With DFT (PBE), we obtain for trigonal Al3B3N5P [#156] a mean electron mass of 0.51 m_e.

With revPBE+U, we obtain for tetragonal Mg2CrO4 [#139] a density of states within about 0.2 eV of the Fermi level of 0.608 states/eV per atom, a spin polarisation near the Fermi level of 99.49 % and a largest spin moment on one atom of 2.194 μB.

Calculations on B3 ZnO with vdW-DF-C09 yield a bulk modulus of 149 GPa. Experimentally, ZnO (hexagonal, P63mc) has a bulk modulus of 143 GPa (293 K, polycrystal average from single-crystal data).

Calculations on orthorhombic Ta2PbSi [#31] with DFT (PBE) yield a density of 12.46 g/cm³, a mean distance to the nearest neighbour of 2.580 Å, a lattice constant a of 3.615 Å, a lattice constant b of 7.477 Å, a lattice constant c of 5.890 Å and a mean distance from the Ta site to its first shell of neighbours of 2.720 Å.

With GW (G₀W₀@PBE), we obtain for CsCl-type CsBr (P = 1 GPa) a theoretical band gap of 6.68 eV. In experiments on CsBr (Pm-3m) at ambient pressure, the band gap is 7.3 eV.

With DFT (r2SCAN), we obtain for orthorhombic HfZr3N4 [#65] (shear strain of +3.38% between the [100] and [001] directions) a mean distance to the nearest neighbour of 2.236 Å, a shortest distance from Zr to its first shell of neighbours of 2.247 Å and a longest distance from Zr to its first shell of neighbours of 2.369 Å.

Calculations on trigonal Nb2C [#164] with DFT (PBEsol) yield a density of states within about 0.2 eV of the Fermi level of 0.477 states/eV per atom, a mean Fermi velocity of 2.899 10⁵ m/s, a Drude plasma energy (along c) of 3.297 eV, a resistivity times mean free path, ρλ (mean over directions) of 18.71 10⁻¹⁶ Ω m², a resistivity times mean free path, ρλ (in the basal plane) of 18.76 10⁻¹⁶ Ω m² and a resistivity times mean free path, ρλ (along c) of 18.61 10⁻¹⁶ Ω m².

With PET-MAD-S 1.6 (machine-learned potential), we obtain for TaPtSe4 [P2/m] (remark: doubtful: it includes the strain energy of another functional's geometry) an energy of formation of -0.57 eV/atom.

Calculations on hexagonal MoP [#187] with DFT (PBEsol) yield a bulk modulus of 237 GPa. Experiment gives it a bulk modulus of 213 GPa (WC-type hexagonal, powder, 300 K, high-pressure synchrotron XRD).

Calculations on HfTiN2 [P-6m2] (-3% biaxial strain in the (11-20) plane, other dimensions held) with DFT (PBE) (remark: doubtful) yield a mean Fermi velocity of 4.549 10⁵ m/s.

Calculations on BaSr2Ti3O9 [P-3m1] with LDA+U yield a mean electron mass of 0.60 m_e.

Calculations on monoclinic HfMo2TiO8 [#10] with DFT (PBEsol) yield a density of states within about 0.4 eV of the Fermi level of 0.443 states/eV per atom, a spin polarisation near the Fermi level of 73.40 % and a largest spin moment on one atom of 0.949 μB.

With DFT (PBEsol), we obtain for tetragonal FePtNi6 [#123] a density of states within about 0.2 eV of the Fermi level of 1.249 states/eV per atom, a spin polarisation near the Fermi level of -61.53 % and a largest spin moment on one atom of 2.808 μB.

Calculations on tetragonal Mg2CdZnO4 [#123] with DFT (PBEsol) yield a bulk modulus of 160 GPa.

Calculations on GeSi7C8 [R3m] with r2SCAN+rVV10 yield a hole mass (harmonic mean over directions) of 0.593 m_e.

With PET-OMat-S (machine-learned potential), we obtain for NaBi [P4/mmm] a volume of 29.2 Å³/atom.

Calculations on trigonal InGaAlP3 [#156] (biaxially strained by -3% in the (0001) plane) with DFT (PBE) yield a volume of 21.7 Å³/atom.

With DFT-LDA, we obtain for hexagonal Ga4Se3S [#187] a mean electron mass of 0.13 m_e.

Calculations on hexagonal VGa2 [#181] with DFT (PBEsol) (remark: doubtful: the cell is unstable against strain in DFT) yield an elastic constant C11 of 198.1 GPa, an elastic constant C12 of 80.55 GPa, an elastic constant C13 of 78.70 GPa, an elastic constant C33 of 302.2 GPa and an elastic constant C44 of -55.77 GPa.

With DFT (PBEsol), we obtain for ZB InP (shear strain of +1.2% between the [110] and [001] directions) (remark: without LO-TO splitting) a top optical phonon of 300 cm-1. Experiment gives unstrained InP (zinc blende (B3), F-43m) a highest zone-centre phonon of 306.9 cm⁻¹ (confocal micro-Raman).

With DFT (PBE), we obtain for cubic MgPt [#198] (biaxially strained by -1.5% in the (001) plane) a density of 11.20 g/cm³, a mean distance to the nearest neighbour of 2.661 Å, a shortest distance from Pt to its first shell of neighbours of 2.661 Å, a longest distance from Pt to its first shell of neighbours of 2.789 Å and a strain normal to the (001) plane of 1.777 %.

Calculations on Cu2NBr [P-4m2] with SevenNet-l3i5 (machine-learned potential) yield an elastic constant C44 of 3.48 GPa and a Poisson's ratio (Hill average) of 0.457.

With PW91, we obtain for orthorhombic WVSi2 [#25] (biaxially strained by +3.6% in the (010) plane) a density of states within about 0.2 eV of the Fermi level of 0.627 states/eV per atom and a mean Fermi velocity of 3.435 10⁵ m/s.

Calculations on hexagonal PbSe [#194] with rVV10 yield a volume of 36.9 Å³/atom. In the lab, PbSe (Fm-3m) shows a volume of 28.67 Å³/atom (298 K, diffraction).